Calculated properties

C<sub>14</sub>H<sub>10</sub>Br<sub>2</sub> (P2<sub>1</sub>/c), at p = 1 GPa by r2SCAN+D3(BJ) => volume per atom 10.4 Å3/atom; vs measured: C14H10Br2 (P21/c) at ambient pressure: volume 11.83 Å³/atom (293 K, diffraction)
Ti<sub>2</sub>N<sub>2</sub>O (P-3m1) by MACE-MPA-0 (machine-learned potential) => volume per atom 10.2 Å3/atom
BiP (R-3m), at p = 0.5 GPa by BEEF-vdW => volume per atom 28.1 Å3/atom
CsKIn2F6 (R3), +2.4% biaxial strain in the (10-10) plane by r²SCAN (remark: doubtful) => CBM effective mass 0.81 mₑ
Cu<sub>2</sub>PbSe<sub>2</sub>Te (Imm2) by r²SCAN => N(E) within ~0.2 eV of E<sub>F</sub> 0.583 states/eV per atom
YbPt<sub>5</sub> (P6/mmm), uniaxial [0001] strain of +2.4%, laterally clamped by PBEsol (remark: 4f levels left out) => computed E<sub>gap</sub> 0.00 eV
COTe (R3m), under uniaxial strain of -1% in the [11-20] direction by vdW-DF-cx (remark: doubtful) => CBM effective mass 1.15 mₑ
CO14 (R-3m) by rVV10 => median photon energy of the optical transitions 8.272 eV
SnPb<sub>5</sub>SeTe<sub>5</sub> (Pm) by PET-OMat-S (machine-learned potential) => G<sub>VRH</sub> 11.28 GPa, VRH-averaged elastic modulus E 30.20 GPa, Voigt-Reuss-Hill Poisson ratio ν<sub>VRH</sub> 0.339, speed of sound (longitudinal, polycrystalline) 2.479 km s⁻¹, polycrystalline transverse sound velocity 1.223 km s⁻¹, Debye temperature from elastic constants 125.8 K
ε-In<sub>2</sub>S<sub>3</sub>, under uniaxial strain of +1.5% in the [0001] direction by r²SCAN => volume per atom 22.5 Å3/atom; vs measured: unstrained In2S3 (R-3c): volume 21.83 Å³/atom (diffraction)
PbCdSeTe (P3m1) by r²SCAN => CBM effective mass 0.37 mₑ
In3Au2Sb3P2 (C2/m) by PBEsol => ΔH<sub>f</sub> 0.00 eV per atom
Ti<sub>6</sub>AlSnC<sub>2</sub> (Fm-3m) by WC => N(E) within ~0.2 eV of E<sub>F</sub> 0.726 states/eV per atom
Ni<sub>8</sub>Zn (I4/mmm), under uniaxial strain of -2% in the [110] direction by SOGGA => net magnetization 0.40 Bohr magnetons per atom
RbCdSbCl<sub>6</sub> (P312), (0001) biaxial strain, ε = +2.4% by HSE06 => computed lowest direct band-gap energy E<sub>dir</sub> 4.325 eV, strain energy 3.574 meV atom⁻¹, mean in-plane stress (negative in compression) 0.764 GPa
Mg<sub>4</sub>Au<sub>8</sub>Al<sub>3</sub>Si (Pm-3m) by SevenNet-l3i5 (machine-learned potential) => ΔH<sub>f</sub> -0.43 eV per atom